Computed values

With HSE06 hybrid DFT, we obtain for ZnScPO (#166) an atomic volume of 14.8 Å^3/atom.

With r2SCAN meta-GGA, we obtain for SbO5As (#19) an atomic volume of 14.2 Å^3/atom. As measured, it has a volume of 14.04 Å³/atom (diffraction).

With HSE06 hybrid DFT, we obtain for K2TiO4 (#60) an atomic volume of 14.9 Å^3/atom.

With r2SCAN+rVV10, we obtain for Mg2TeSe (#59) an atomic volume of 23.1 Å^3/atom.

With r2SCAN meta-GGA, we obtain for Ni4La (#166) an atomic volume of 14.7 Å^3/atom.

Calculations on K2VTe3O12 (R-3m) with r2SCAN+rVV10 yield an atomic volume of 13.9 Å^3/atom.

With r2SCAN meta-GGA, we obtain for Ti6Cr2N8Te (#65) an atomic volume of 12.1 Å^3/atom.

With DFT (PBEsol), we obtain for Ru2ScHo2Si3 (#63) an atomic volume of 17.8 Å^3/atom.

Calculations on Ni4RuAlTe2 (I4/mmm) with r2SCAN meta-GGA yield an atomic volume of 17.4 Å^3/atom.

Calculations on filled beta-Mn-type Re2Mo3C with DFT (PBEsol) yield an atomic volume of 13.5 Å^3/atom.

Calculations on Zn8TeSe4S3 (#156) with r2SCAN meta-GGA yield an atomic volume of 22.2 Å^3/atom.

Calculations on Ni3MnO6 (R3) with r2SCAN+U yield an atomic volume of 9.3 Å^3/atom.

Calculations on Sn8In2Cd10Li19SbS39 (#1) with r2SCAN meta-GGA yield an atomic volume of 23.1 Å^3/atom.

Calculations on Ta2Mo2O11 (R-3m) with r2SCAN meta-GGA yield an atomic volume of 15.7 Å^3/atom.

With r2SCAN meta-GGA, we obtain for Ti4LuGd3O14 (#166) an atomic volume of 11.8 Å^3/atom.

Calculations on MgWN2 (P63/mmc) with r2SCAN+rVV10 yield an atomic volume of 9.6 Å^3/atom.